Simulation summary

| crystal | space group | case | theory | remark | result | expt. |
|---|---|---|---|---|---|---|
| CaZnMn4Se8 | F-43m | - | PW91 | not the ground state; doubtful: it includes the strain energy of another functional's geometry | formation energy -0.59 eV atom⁻¹ | - |
| TaNb2C3 | P2/m | neutral Nb vacancy (site 3 of 3), 24-atom cell, from the pure elements | MACE-MPA-0 (machine-learned potential) | - | formation energy E_f 4.58 eV | - |
| HfTiN2 | P-6m2 | - | PBEsol | - | a 3.028 Å; length of lattice vector c 5.221 Å; D_calc 10.19 g cm⁻³; average nearest-neighbour interatomic distance 2.167 Å; separation of the closest pair of atoms 2.153 Å | - |
| Ti3Nb2Ru5 | P2/m | - | r2SCAN | - | formation energy -0.61 eV atom⁻¹ | - |
| β-BiI | - | Se_I center (site 2 of 2), 1 of 12 replaced | r2SCAN+D3(BJ) | doubtful | total magnetic moment per cell 0.000 μ_B; highest spin moment of any atom 0.000 μ_B | - |
| tetragonal AgO | - | V_Ag^0 center (2-fold site), simulation box of 32 atoms | PBEsol | - | calculated HOMO-LUMO energy gap ΔEHL 0.000 eV | - |
| Ga2TeSe | R3m | freestanding sheet, 2-layer-thick film | PBE | - | calculated E_gap 0.94 eV | GaTe0.5Se0.5 (alloy, monoclinic, C2/m): band gap = 1.8 eV (nanostructure, photoluminescence) |
| GaAlO3 | R-3 | Pb_Ga center, 1 of 8 replaced | MACE-MPA-0 (machine-learned potential) | - | substitution energy E_sub 4.13 eV | - |
| chalcopyrite MgGeAs2 | - | - | PET-OMat-S (machine-learned potential) | - | formation energy -0.26 eV atom⁻¹ | - |
| LiAg3O2 | Ibam | V_Ag^0 center (4-fold site), simulation box of 24 atoms | PBEsol | - | average outward relaxation of the first-neighbor shell around the defect 0.261 Å; max. displacement of host atoms 0.269 Å | - |
| ZrSn2Se6 | - | freestanding sheet | PBE | - | EA 5.49 eV | - |
| Ta2NbSi6 | C222 | Ta_Nb^0 center, simulation box of 36 atoms | PBEsol | - | average outward relaxation of the first-neighbor shell around the defect 0.003 Å; max. displacement of host atoms 0.006 Å | - |
| NbSSe | - | Br_Se center in a sheet, with 14.3% bromine | RPBE | doubtful | workfunction 5.70 eV | - |
| Zn4HfSiO8 | I-4 | Zn_i^0 center, 28-atom simulation cell, with respect to the elemental phases | PBEsol | - | formation energy E_f 2.74 eV | - |
| CoFe | Pm-3m | (110) surface, 9.9 Å film | PBE+D2 | doubtful: it includes the strain energy of another functional's geometry | E_surf 2.99 J/m^2 | - |
| Li3Ag | P6_3/mmc | - | PBE | - | average DOS within approximately ±0.4 eV of the Fermi level 0.369 states/eV per atom | - |
| (110)-oriented rock-salt LiCl surface | Fm-3m | slab thickness = 7.2 Å | MS2 | doubtful: it includes the strain energy of another functional's geometry | E_surf 0.35 J/m^2 | - |
| (100)-oriented CoCuSi2 surface | Pmn2_1 | slab thickness = 6.8 Å | PBE | - | average DOS within approximately ±0.2 eV of the Fermi level 0.546 states/eV per atom | - |
| (100)-oriented rutile GeO2 surface | - | slab thickness = 6.6 Å | PBE+D3(BJ) | - | EA 6.05 eV | - |
| (110)-oriented anatase-type ZrO2 surface | I4_1/amd | slab thickness = 4.2 Å | RPBE | doubtful: it includes the strain energy of another functional's geometry | E_surf 1.48 J/m^2 | ZrO2 (amorphous): mean surface energy = 0.5 J/m² (surface in air, drop solution calorimetry) |
| (11-20)-oriented CuPt-ordered In2SbAs surface | - | slab thickness = 6.8 Å | RPBE | - | valence band maximum below the vacuum level 4.57 eV | - |
| BaSr3In4O10 | P1 | - | PBE | - | average distance from Sr to its 7 nearest neighbors 2.675 Å | - |
| (111)-oriented Cs2TeI6 surface | Fm-3m | slab thickness = 6.7 Å | PBE | - | EA 4.09 eV | - |
| (110)-oriented VMn surface | Pm-3m | slab thickness = 4.0 Å | LDA | doubtful | workfunction 4.84 eV | - |
| CoPtSi2 | Pmc2_1 | In_Si center (next to 4 Co, 2 Pt and 2 Si), with 6.25% indium | PBE | - | average DOS within approximately ±0.4 eV of the Fermi level 0.297 states/eV per atom | - |
| CoCu2 | P-3m1 | - | PET-OMat-S (machine-learned potential) | - | formation energy 0.10 eV atom⁻¹ | - |
| (110)-oriented HfTi2N3 surface | I4/mmm | slab thickness = 6.5 Å | PBEsol | - | E_surf 1.52 J/m^2 | - |
| (110)-oriented In surface | I4/mmm | slab thickness = 7.3 Å | PET-OMat-S (machine-learned potential) | - | E_surf 0.26 J/m^2 | In (I4/mmm): mean surface energy = 0.63 J/m² (generally measured just below melting point) |
| Ni2Al5 | C2/m | (100) surface, 8.9 Å film | r2SCAN | - | workfunction 4.06 eV | - |
| Ta4Nb2O15 | Cm | - | MACE-MPA-0 (machine-learned potential) | - | formation energy -2.87 eV atom⁻¹ | - |
| InAl6P5As2 | Imm2 | - | PBEsol | - | formation energy -0.48 eV atom⁻¹ | - |
| MoAsBr | R3m | freestanding sheet, 4-layer-thick film | PBE+D3(BJ) | - | cleaving energy 0.96 J/m^2 | - |